Calculated properties

Within r2SCAN, Ta2Nb2WC5 (R-3m, No. 166) (+1% isotropic strain within the (0001) plane) is found to have an elastic strain energy of 3.922 meV per atom and a direction-averaged in-plane stress σip (positive for tension) of 5.951 GPa.

IrCoGeSi (P21) (-3% biaxial strain in the (001) plane) was studied in PBE, where its lattice parameter a equals 4.566 Å, its lattice parameter b equals 4.518 Å, its c equals 5.060 Å, its density ρ equals 11.20 g cm⁻³, its mean nearest-neighbour distance equals 2.354 Å and its shortest bond length from Si to its first coordination sphere equals 2.340 Å.

ordered Si0.25Ge0.75 (P-6m2, No. 187) (+2% [1-100] uniaxial strain) was studied in Tersoff (force field), where its elastic strain energy equals 3.910 meV per atom and its σ (uniaxial, tension positive) equals 2.850 GPa.

Within optB86b-vdW, Os4Hg3Si3 (C2/m, No. 12) is found to have a D(E) averaged from about 0.2 eV below to about 0.2 eV above EF of 0.607 states/eV per atom.

Within LDA, ordered AlAs0.75Sb0.25 (R3m, No. 160) is found to have a lowest optical phonon frequency at Γ (imaginary shown as negative) of 49.20 cm⁻¹.

Within r2SCAN, cubic BaSnO3 (Pm-3m, No. 221) (-1.5% isotropic strain within the (111) plane) is found to have a V/N of 13.9 Å³/atom. In experiments on unstrained BaSnO3 (Pm-3m), the volume is 13.87 Å³/atom (diffraction).

ordered Ta0.8Nb0.2N (Amm2, No. 38) (-3% isotropic strain within the (001) plane) was studied in PBEsol, where its computed energy gap equals 0.00 eV.

Within PBE, ZrPt2NiSi4 (Pm, No. 6) (+1.2% [001] uniaxial strain) is found to have a D(E) averaged from about 0.2 eV below to about 0.2 eV above EF of 0.562 states/eV per atom, an elastic strain energy of 0.646 meV per atom and a σ (uniaxial, tension positive) of 0.911 GPa.

rutile VO2 (P4_2/mnm, No. 136) (+1.6% isotropic strain within the (100) plane) was studied in r2SCAN, where its net magnetic moment μ equals 0.33 μB/atom.

ordered Fe3Sn0.5Si1.5Pb (P3m1, No. 156) was studied in PBEsol, where its net magnetic moment μ equals 0.58 μB/atom.

ordered Ga0.5Al0.5Ni (Fm-3m, No. 225) was studied in vdW-DF-cx, where its V/N equals 11.8 Å³/atom.

Within PBE, Ag6ZnIn (P4/mmm, No. 123) (-2.4% [100] uniaxial strain) is found to have a D(E) averaged from about 0.2 eV below to about 0.2 eV above EF of 0.294 states/eV per atom, an elastic strain energy of 1.317 meV per atom and a σ (uniaxial, tension positive) of -0.613 GPa.

Within PBEsol, ordered MnSe0.5Te0.5 (R-3m, No. 166) (shear strain of +3.6% between the [11-20] and [1-100] directions) is found to have a mean nearest-neighbour distance of 2.657 Å, a shortest bond length from Se to its first coordination sphere of 2.607 Å and a distance from selenium to the furthest atom in its first coordination sphere of 2.657 Å.

hexagonal WC (-3% (0001) biaxial strain, out-of-plane dimension fixed) was studied in r2SCAN, where its D(E) averaged from about 0.2 eV below to about 0.2 eV above EF equals 0.139 states/eV per atom.

isoferroplatinum (FePt3) was studied in PBEsol (remark: not the ground state), where its D(E) averaged from about 0.2 eV below to about 0.2 eV above EF equals 1.115 states/eV per atom, its mean magnitude of the group velocity on the Fermi surface equals 2.984 10⁵ m/s, its spin polarisation near the Fermi level equals -39.37 % and its maximum local spin moment equals 3.115 μB. Measurements on it find an ordered moment of 3.3 μB (Cu3Au type, for Fe, atomically ordered, neutron diffraction).

ZrSSe (C2/m, No. 12) was studied in PBE+D3(BJ), where its compression modulus equals 37 GPa.

Al3PSb2 (I-4m2) was studied in PBE, where its density ρ equals 3.671 g cm⁻³, its mean nearest-neighbour distance equals 2.563 Å, its lattice parameter a equals 4.234 Å, its c equals 17.93 Å and its mean bond length between the Al site and its 4 nearest neighbours equals 2.595 Å.

Within WC, InAlO3 (R3m, No. 160) is found to have an electron effective mass m* of 0.26 m0.

Within PBEsol+D3(BJ), Cs2LiBiCl6 (P4/mmm, No. 123) is found to have an electron effective mass m* of 0.21 m0.

Within PBE, WSiO4 (Pnc2, No. 30) is found to have a D(E) averaged from about 0.4 eV below to about 0.4 eV above EF of 0.367 states/eV per atom.

Within WC, Sr2TiMnO6 (P4/mmm, No. 123) (same cell size and shape as Ca2TiMnO6) (remark: doubtful) is found to have a D(E) averaged from about 0.2 eV below to about 0.2 eV above EF of 0.075 states/eV per atom and a spin polarisation near the Fermi level of 98.46 %.

TiSiO4 (P2, No. 3) (-3.6% [010] uniaxial strain) was studied in r2SCAN, where its lattice parameter a equals 5.270 Å, its lattice parameter b equals 9.115 Å, its c equals 5.892 Å, its density ρ equals 2.464 g cm⁻³, its mean nearest-neighbour distance equals 1.683 Å and its shortest bond length from O to its first coordination sphere equals 1.613 Å.

Sn3CGe2 (I-4m2, No. 119) (+4.5% [110] uniaxial strain) was studied in PBEsol, where its mean ε_trans equals -1.404 %.

Within r2SCAN, K4Cl3Br (R-3m) (+2% biaxial strain in the (0001) plane) is found to have a V/N of 32.9 Å³/atom.